Computed values

K3CuMnO4 [Cmcm] / PBE+U / lattice constant a 6.279 Å / b-axis lattice constant 9.296 Å / c 11.06 Å
CsFeS2 [Immm] / r²SCAN / lattice constant a 5.462 Å / b-axis lattice constant 7.198 Å / c 12.06 Å / density 3.543 g/cc / mean nearest-neighbor separation 2.550 Å / shortest S–neighbor distance in the first coordination shell 2.227 Å; vs experiment: a = 5.42, b = 7.13, c = 11.92 Å (diffraction, on the paper's own axes), density = 3.64 g/cm³ (X-ray density, X-ray diffraction)
Ba2OS [R-3m], -1% biaxial strain in the (0001) plane / GGA-PBEsol / lattice constant a 4.107 Å / c 20.80 Å / density 5.289 g/cc / mean nearest-neighbor separation 2.876 Å / shortest Ba–neighbor distance in the first coordination shell 2.808 Å / longest center-to-vertex distance in the Ba coordination polyhedron 3.079 Å
ordered GeS0.5Se0.5 [Pmn2_1] / rev-vdW-DF2 / lattice constant a 3.787 Å / b-axis lattice constant 10.77 Å / c 4.352 Å / density 4.796 g/cc / mean nearest-neighbor separation 2.515 Å
Mn3Co2Ni7 [P2/m], -0.8% biaxial strain in the (001) plane / GGA-PBEsol / lattice constant a 4.913 Å / b-axis lattice constant 3.439 Å / c 7.817 Å / density 9.129 g/cc / mean nearest-neighbor separation 2.436 Å / shortest Mn–neighbor distance in the first coordination shell 2.430 Å
MnFe3N [P4/mmm] / GGA-PBEsol / lattice constant a 3.746 Å / c 3.660 Å / density 7.645 g/cc / mean nearest-neighbor separation 2.005 Å
RuCo8Zn7Sb8 [Fm-3m] / GGA-PBE / lattice constant a 11.62 Å
Ti2HfCN2 [P3m1], -4.5% biaxial strain in the (11-20) plane / GGA-PBEsol / lattice constant a 3.002 Å / c 7.148 Å / density 9.026 g/cc / mean nearest-neighbor separation 2.055 Å / shortest C–neighbor distance in the first coordination shell 2.057 Å / longest center-to-vertex distance in the C coordination polyhedron 2.196 Å
ordered W0.5Mo0.5STe [P3m1], +0.8% uniaxial strain along [1-100] / rev-vdW-DF2 / lattice constant a 3.367 Å / c 13.26 Å / density 7.679 g/cc / mean nearest-neighbor separation 2.532 Å / shortest Mo–neighbor distance in the first coordination shell 2.435 Å / longest center-to-vertex distance in the Mo coordination polyhedron 2.723 Å
MgCd2S3 [Cmc21] / r²SCAN / lattice constant a 4.118 Å / b-axis lattice constant 21.36 Å / c 6.672 Å / density 3.909 g/cc / mean nearest-neighbor separation 2.481 Å
CdSiCS [P3m1] / GGA-PBEsol / lattice constant a 3.333 Å / c 6.425 Å / density 4.959 g/cc / mean nearest-neighbor separation 2.083 Å
Ag2Bi2PNCl2 [R3m], at 1.5 GPa / rVV10 / lattice constant a 4.003 Å / c 42.34 Å / density 6.356 g/cc / mean nearest-neighbor separation 2.476 Å / mean distance between the silver site and the 3 closest atoms 2.387 Å